Simulation summary

We ran DFT-r2SCAN on cubic perovskite BaZrO3 and found that its atomic volume is 15 Å³/atom. As measured, it has a volume of 14.73 Å³/atom (diffraction).
We ran PET-OMAD-S (machine-learned potential) on CaLaY2C8 in Imma and found that its G_Hill is 37.27 GPa, its VRH-averaged elastic modulus E is 99.51 GPa, its maximum phonon frequency at Γ (simulation cell) is 1699 cm^-1, its energy of mixing ΔE_mix (reference states: LaYC4 and CaYC4, both in space group P4/nmm) is 9.909 meV per atom, its ν_H is 0.335 and its longitudinal acoustic velocity (polycrystalline average) is 5.926 km/s.
When an Au substitutional on Pd (next to 3 Pb and 6 Yb) in YbPdPb in P-62m, #189 (16.7% Au doping) is calculated with HSE12s (remark: doubtful), the electronic DOS in a window of about ±0.4 eV centered on the Fermi energy is 0.388 states/eV per atom.
We ran WC on the (1 0 0) face of CaRu2As2 in I4/mmm, #139 (6.2 Å thick) (remark: doubtful: it includes the strain energy of another functional's geometry) and found that its γ_surf is 1.6 J/m2.
When Li substituting for Zn (next to 2 Ag, 2 Ti and 8 Zn) in TiAgZn6 in P4/mmm (1 in 24) is calculated with DFT-PBEsol, the substitutional energy is -0.1 eV.
We ran rVV10 on TiS3 in P21/m, #11 and found that its length of lattice vector a is 5.049 angstrom, its b is 3.440 angstrom and its c-axis lattice parameter is 8.869 angstrom. When TiS3 (P21/m) is measured, a = 4.968, b = 3.401, c = 8.81 Å (295 K, powder X-ray diffraction, on the paper's own axes).
When Pd4AuIn3 in P4/mmm is calculated with DFT (LDA), the electronic DOS in a window of about ±0.4 eV centered on the Fermi energy is 0.379 states/eV per atom.
We ran PET-OMat-S (machine-learned potential) on the neutral Ni vacancy (site 1 of 3) in Y2Ni4CuAs3 in P-4m2, #115 (pure-element reservoirs, 30-atom supercell) and found that its ΔE_f is 0.7 eV.
When Fe3Ni3Pt8In2 in Fmm2, #42 is calculated with DFT-r2SCAN, the total magnetic moment per atom is 0.9 μB per atom.
We ran CAM-B3LYP on an Al substitutional on Ge in NaGaGeS4 in I-4, #82 (substituted fraction x = 1/4) and found that its calculated energy gap between occupied and unoccupied states is 0.000 eV, its net μ_spin per cell is 1 Bohr magnetons and its largest single-site spin moment (m_max) is 0.162 Bohr magnetons.
We ran DFT-r2SCAN on Ca3Zn2Ge4 in C2/m and found that its separation of the closest pair of atoms is 2.523 angstrom.
We ran DFT-r2SCAN on ordered ZrHf2Se0.5S0.5 in Amm2, #38 and found that its crystal density is 10.65 g/cc, its ⟨d_NN⟩ is 2.723 angstrom, its length of lattice vector a is 8.526 angstrom, its b is 3.616 angstrom, its c-axis lattice parameter is 10.19 angstrom and its average distance from S to its 9 nearest neighbors is 2.757 angstrom.
When a 2D sheet of tolbachite (CuCl2) in C2/m, #12 (2-layer slab) is calculated with r2SCAN+D3(BJ) (remark: doubtful), the total magnetic moment per atom is 0.3 μB per atom.
When a neutral P interstitial in ordered In0.25Al0.75P in P-4m2, #115 (64 atoms/cell) is calculated with DFT-r2SCAN, the maximum displacement of a host atom from its unrelaxed position is 0.993 angstrom.
We ran DFT-PBEsol on the (11-20) face of HfTiNbN3 in P3m1, #156 (9.3 Å thick) and found that its work function Φ is 3.3 eV.
When the (0 1 0) face of CsVCl6 in C2/m, #12 (10.3 Å thick) is calculated with HSE03, the ionisation energy is 7.8 eV.
We ran rev-vdW-DF2 on a film, in (001) orientation, of GaBr2 (roughly 10 angstroms thick) and found that its ionisation energy is 6.9 eV.
When a neutral B interstitial in CoPd8 in I4/mmm (27-atom cell) is calculated with DFT-r2SCAN, the electronic DOS in a window of about ±0.4 eV centered on the Fermi energy is 0.939 states/eV per atom and the largest single-site spin moment (m_max) is 2.371 Bohr magnetons.
When a Cu substitutional on Pt in A15 Nb3Pt (substituted fraction x = 1/8) is calculated with DFT-HSE06, the electronic DOS in a window of about ±0.4 eV centered on the Fermi energy is 0.787 states/eV per atom.
When a sheet of Hf3PtSe8 in C2/m (1 layer) is calculated with N12, the ionisation energy is 5.1 eV.
We ran DFT-HSE06 on ScCoNiGe2 in I-4m2, #119 and found that its calculated VBM–CBM gap is 0.0 eV.
We ran DFT-HSE06 on Ti2WAl in Fm-3m, #225 and found that its calculated VBM–CBM gap is 0.0 eV.
When the neutral O vacancy in Y9In3O2 in P-3m1, #164 (pure-element reservoirs, 28-atom supercell) is calculated with vdW-DF-cx (remark: doubtful: it includes the strain energy of another functional's geometry), the ΔE_f is 6.9 eV.
When Ti3MoN2 in C2/m, #12 is calculated with DFT-PBEsol, the E_form is -1.2 eV atom⁻¹.
We ran DFT-r2SCAN on ZnCdSiF8 in Cm, #8 and found that its atomic volume is 11 Å³/atom.
We ran DFT-HSE06 on a neutral Na-on-Ga antisite in NaIn2GaI4 in P2/m, #10 (32 atoms/cell) and found that its calculated largest gap near E_F is 2.158 eV and its calculated energy gap between occupied and unoccupied states is 2.158 eV.
We ran MACE-MPA-0 (machine-learned potential) on the (0 0 1) face of Cr4Fe in C2/m, #12 (9.5 Å thick) and found that its γ_surf is 3.2 J/m2.
When Sn4Cd5PbSe2Te8 in Amm2, #38 is calculated with DFT-r2SCAN, the crystal density is 6.802 g/cc, the ⟨d_NN⟩ is 2.939 angstrom, the length of lattice vector a is 6.228 angstrom, the b is 6.230 angstrom, the c-axis lattice parameter is 30.48 angstrom and the average distance from Pb to its 6 nearest neighbors is 3.153 angstrom.
When a Ga substitutional on Si in HfPtSi in Pnma, #62 (substituted fraction x = 1/8) is calculated with DFT-r2SCAN, the substitutional energy is 0.7 eV.
We ran MVS on the (1 1 0) face of CoPt2Ni in P4/mmm, #123 (7.5 Å thick) and found that its total magnetic moment per atom is 1.0 μB per atom.
We ran PET-OMAD-S (machine-learned potential) on ordered Bi4Se2.5S0.5 in C2/m, #12 (remark: doubtful: it includes the strain energy of another functional's geometry) and found that its energy of mixing ΔE_mix (reference states: Bi4Se3 and Bi4S3, both in space group R-3m) is -1.079 meV per atom.
We ran DFT-HSE06 on the (11-20) face of RbAuTe in P63/mmc, #194 (9.4 Å thick) and found that its calculated smallest valence-to-conduction band gap at the same k-point is 2.568 eV.